First-principles data

Task: estimate the PET-OMat-S (machine-learned potential) result for BaNiSn<sub>3</sub> intermetallic (I4mm).
Answer: volume 26.2 Å³/atom

Q: What does LDA give for MgHg<sub>2</sub>ZnSe<sub>4</sub> (magnesium mercury zinc selenide) (R3m) (+1.6% uniaxial strain parallel to [0001])?
A: The volume is 26.1 Å³/atom.

Q: What does PET-OMAD-S (machine-learned potential) give for NbPt<sub>3</sub> intermetallic (P4/mmm)?
A: The volume is 15.4 Å³/atom.
In experiments on NbPt3 (P21/m), the volume is 15.35 Å³/atom (diffraction).

Q: What does r2SCAN give for Li<sub>2</sub>RbTeF (P4/mmm)?
A: The volume is 23.6 Å³/atom.

Q: What does PBEsol give for Ta<sub>3</sub>ZrW<sub>2</sub> intermetallic (P4/mmm)?
A: The volume is 17.6 Å³/atom.

Task: estimate the PET-OMat-S (machine-learned potential) result for Sn2CGe (P63mc) (-1.2% biaxial strain in the (10-10) plane).
Answer: volume 22.5 Å³/atom

Q: What does PBEsol give for Si3C2 (Cm)?
A: The volume is 11.7 Å³/atom.

Task: estimate the r2SCAN result for ZnSiO<sub>3</sub> (P-1).
Answer: volume 12.4 Å³/atom
Measurements on ZnSiO3 (C2/c) find a volume of 11.05 Å³/atom (diffraction).